DFT results

## V3Cr2 (I4/mmm)
DFT (r2SCAN) results
shear modulus: 58 GPa
Young's modulus: 156 GPa

## MnFeAl (P63/mmc), double counting: fixed, bands: r2scan, kelvin: 600
r²SCAN+DMFT at 600 K with a fixed double counting, paramagnetic results
paramagnet's gap by DMFT: 0.0 eV
paramagnet's largest lasting local moment along one axis by DMFT: 2.97 μB
largest instantaneous local moment along one axis by DMFT: 3.26 μB

## CsPrTe2O6 (P-3m1)
r²SCAN+rVV10 results
volume: 26 Å³ per atom

## CdZnS2 (P-4m2)
hybrid DFT (HSE06) results
net moment: 0.0 μB per atom

## tellurium(II) bromide (TeBr2) (P1), (0 1 1) facet
r²SCAN+rVV10 results
surface energy: 0.2 J/m²

## NiTi2Zr (Cmcm), (1 3 2) facet, spin-paired calculation
DFT (r2SCAN) results
work function: 3.7 eV

## scandium orthoaluminate (ScAlO3) (Pm-3m)
hybrid DFT (HSE06) results
calculated least direct gap: 3.84 eV
density: 4.26 g/cm³
energy above competing phases: 470 meV/atom
measured: ScAlO3 (perovskite, Pnma): density 4.28 g/cm³

## Ga7Ni2Y2Ge (I4mm)
DFT (r2SCAN) results
volume: 17 Å³ per atom

## LaNi4Ga (P-6m2)
the RPA on a reaction (on r²SCAN's orbitals, with some energies from r²SCAN) results
remark: from its rivals
energy given off on taking up N2 by the RPA: 3.14 eV per molecule

## SrNaPO4 (P6_1)
DFT (r2SCAN) results
net moment: 0.0 μB per atom

## ZnNi2Ce (P6_3/mmc)
DFT (r2SCAN) results
volume: 15 Å³ per atom
measured: volume 15.09 Å³/atom (293 K, diffraction)

## VPtO4 (I4_1md)
DFT (r2SCAN) results
shear modulus: 106 GPa
Young's modulus: 280 GPa

## silver(I) hexafluorophosphate (AgPF6) (Fm-3m), (1 1 1) facet
DFT (r2SCAN) results
remark: may be polar
surface energy: 0.8 J/m²

## Er5Ge3N (P6_3/mcm), (10-12) facet
r²SCAN+rVV10 results
surface energy: 1.6 J/m²

## Ruddlesden–Popper V2Sr3O7 (I4/mmm)
hybrid DFT (HSE06) results
calculated least direct gap: 2.49 eV
density: 5.30 g/cm³
energy above competing phases: 7 meV/atom

## WBa3N4 (Pbca)
DFT (r2SCAN) results
shear modulus: 21 GPa
Young's modulus: 56 GPa

## MgSb2Te4 (R-3m)
hybrid DFT (HSE06) results
calculated band gap: 0.8 eV

## Lu4Zr3O12 (P-1)
DFT (r2SCAN) results
density: 7.95 g/cm³
energy above competing phases: -20 meV/atom
cohesive energy: 7.39 eV/atom

## BeZn3Te4 (I-42m)
DFT (r2SCAN) results
net moment: 0.0 μB per atom

## AlPdHf (Amm2), (1 0 0) facet
DFT (r2SCAN) results
surface energy: 1.8 J/m²

## potassium trifluorochromate(II) (KCrF3) (C2/m)
r²SCAN+U results
density: 3.38 g/cm³
energy above competing phases: 43 meV/atom

## ordered Ag2Te0.5S2.5 (I4/m)
DFT (r2SCAN) results
volume: 19 Å³ per atom

## BeMgSe2 (I-42d), (1 0 2) facet
DFT (r2SCAN) results
surface energy: 0.5 J/m²

## MoCu3Se4 (P-43m)
DFT (r2SCAN) results
shear modulus: 17 GPa
Young's modulus: 44 GPa